Computed values

Within r2SCAN meta-GGA, K3Sr(BO3)2 (P-3m1) is found to have an absolute value of eQV_zz/h at the boron nucleus of 2.64 MHz, a maximum boron nuclear quadrupole resonance (NQR) frequency of 1.32 MHz, an EFG tensor eigenvalue V_zz for O of 2.09 ×10²¹ V/m², a (V_xx − V_yy)/V_zz at the O site of 0.75, an absolute value of eQV_zz/h at the oxygen nucleus of 1.29 MHz and a maximum oxygen nuclear quadrupole resonance (NQR) frequency of 0.357 MHz.
Within HSE06 hybrid DFT, BiNbO4 (C2/c) is found to have a theoretical minimum direct band gap of 3.81 eV, a theoretical band gap including spin-orbit coupling of 3.42 eV and a theoretical SOC-corrected minimum direct gap of 3.49 eV. As measured, BiNbO4 (P-1) has a band gap of 3.36 eV (powder, diffuse reflectance). As measured, BiNbO4 (phase not stated) has a band gap of 2.6 eV.
Within r2SCAN+U, Sr4CuRu3O12 (I4/mmm) is found to have a Ru–O nearest-neighbor distance of 1.90 Å, a Cu–O nearest-neighbor distance of 1.94 Å and a Sr–O nearest-neighbor distance of 2.77 Å.
Within r2SCAN+rVV10, Tl3CeSm2S6 (C2/m) (remark: 4f levels left out) is found to have an energy above the convex hull of 0.0 meV per atom, a crystal density of 6.32 g cm⁻³ and a M_tot (excl. Sm 4f) of 1 μB per formula unit.
Within r2SCAN+rVV10, Pb4Te3I2 (C2/m) is found to have a Pb–Te nearest-neighbor distance of 3.10 Å and a Pb–I nearest-neighbor distance of 3.29 Å.
Pd4InSb12 (Im-3) was studied in r2SCAN+rVV10, where its ε_2 at 3 eV excluding the intraband (Drude) term equals 20 and its ε_2 at 5 eV excluding the intraband (Drude) term equals 6.0.
KAg2Be2F7 (R32) was studied in r2SCAN meta-GGA, where its Be–F nearest-neighbor distance equals 1.53 Å, its Ag–F nearest-neighbor distance equals 2.47 Å and its K–F nearest-neighbor distance equals 2.62 Å.
Within r2SCAN meta-GGA, FePdSi (P4/nmm) is found to have a width of the photon-energy range with hyperbolic dispersion of 0.00 eV and an average interband dielectric loss factor ε″ over the 800–2500 nm band of 39.
BiMnSn2Te5 (P2_1) was studied in r2SCAN+rVV10, where its max. atomic-sphere spin moment m_s equals 3.92 μ_B and its energy of the most stable non-altermagnetic spin configuration with respect to the most stable altermagnetic one equals -40 meV per magnetic atom.
Within r2SCAN+rVV10, LiTl3Cl6 (P2_1/c) is found to have a conduction-band density-of-states effective mass of 0.99 m₀, an effective conduction band density of states (300 K) of 2.5e+19 per cm³, an energy of the next conduction band above the lowest one of 0.60 eV, an effective mass of a hole (m*_h) of 1.8 m₀, a hole density-of-states effective mass of 4.0 m₀ and a valence band effective density of states N_v at 300 K of 2e+20 per cm³.
Within r2SCAN+U, Ag2MnF8 (P-3m1) is found to have an energy above the convex hull of 76 meV per atom and a crystal density of 4.75 g cm⁻³.
K3PO3S (P2_1/m) was studied in HSE06 hybrid DFT, where its theoretical minimum direct band gap equals 5.27 eV and its theoretical band gap including spin-orbit coupling equals 5.24 eV.